DFT results

Compound, Symmetry, Theory, Result, experiment
trigonal KGaSbH, "P3m1, trigonal", HSE06, theoretical direct gap Eg^dir 1.48 eV; density 3.84 g/cm^3, -
monoclinic V2O5, "C2/c, monoclinic", r2SCAN+rVV10, volume per atom 10.1 Å³ per atom, V2O5 (Pmmn): volume 12.91 Å³/atom (diffraction)
tetragonal AgGaGeSe4, "I-4, tetragonal", r2SCAN, density 5.26 g/cm^3; cohesive energy (E_coh) 3.27 eV atom⁻¹, "AgGaGeSe4 (tetragonal, I-42d): density 5.389 g/cm³ (calculated from X-ray cell)"
rhombohedral KCuH2, "R-3m, rhombohedral", r2SCAN, formation energy -0.03 eV atom⁻¹, -